Computed values

Within DFT-PBEsol, K3NaIn2Al2 [P-4m2] is found to have a formation energy of 0.11 eV/atom.
A (10-10)-oriented surface of thallium vanadium oxide (Tl4V2O7) [P-3m1, no. 164] (5.3 Å thick film) was studied in DFT (r2SCAN), where its surface energy equals 0.28 J/m2.
Within DFT (LDA), zinc-blende CuI(1 1 0) (19.0 Å thick film) is found to have a computed smallest direct gap of 1.274 eV. Experimentally, bulk CuI (zincblende, F-43m) has a band gap of 3.12 eV (4 K, exciton absorption series).
Within PBE+D3(BJ), AlB5N5As [P1, no. 1] (remark: doubtful: it relaxed to a cell whose proportions differ from the given one's by over 8%) is found to have a volume of 12.3 Å³/atom.
NbS2 [P63mc] was studied in PBE+D3(BJ), where its volume equals 18.5 Å³/atom.
Within DFT-PBEsol, a (0 1 0)-oriented surface of sodium lithium sulfide (NaLiS2) [C2/m, no. 12] (4.6 Å thick film) is found to have an ionization energy of 5.20 eV.
The V(W)^× defect in niobium tungsten selenide (NbWSe4) [P-6m2, no. 187] (periodic cell with 24 atoms) was studied in DFT (LDA) (remark: doubtful), where its density of states within about 0.4 eV of the Fermi level equals 0.756 states/eV per atom.
Within DFT (LDA), the V(Ge)^× defect in alpha-quartz GeO2 [P3_221, no. 154] (germanium-rich, 27 atoms/cell) (remark: doubtful: it includes the strain energy of another functional's geometry) is found to have a formation energy of 11.93 eV.
The V(Ir)^× defect in iridium platinum silicide (IrPtSi2) [P2_1/m, no. 11] (32-atom supercell, elemental reference states) was studied in PW91 (remark: doubtful: it includes the strain energy of another functional's geometry), where its formation energy equals 2.06 eV.
Within DFT-PBEsol, the Ge(Sb) defect in magnesium indium antimonide (Mg4InSb) [R-3m, no. 166] (1/4 substitution) is found to have a substitution energy of 0.13 eV.
Within HSE06@PBE, a freestanding sheet of SbBiSeTe2 [R3m, no. 160] (3-layer-thick film) is found to have a computed smallest direct gap of 0.503 eV.
Within DFT-PBE, the (110) surface of B2 CoFe [Pm-3m] (6.0 Å film) is found to have a net magnetic moment of 2.28 μB/atom.
As substituting for Se in Zn4S3Se [Pmm2] (1 in 4) was studied in DFT-PBEsol (remark: doubtful: the moment doesn't fit the electron count, so bands are partly filled on this k-mesh), where its net spin moment of the cell equals 0.733 μB and its largest spin moment on one atom equals 0.151 μB.
Within hybrid DFT (HSE06), Ga2AlAs2Sb [I-4m2, no. 119] is found to have a computed band gap of 0.91 eV.
Within PBE+D3(BJ), LuOI [P4/nmm] is found to have a lattice constant a of 3.855 Å and a lattice constant c of 9.076 Å. In the lab, LuOI (P4/nmm) shows a = 3.858, c = 9.189 Å (293 K, diffraction).
Within DFT-PBE, iron cobalt selenide (FeCo2Se4) [C2/m, no. 12] is found to have a shortest distance between two atoms of 2.347 Å.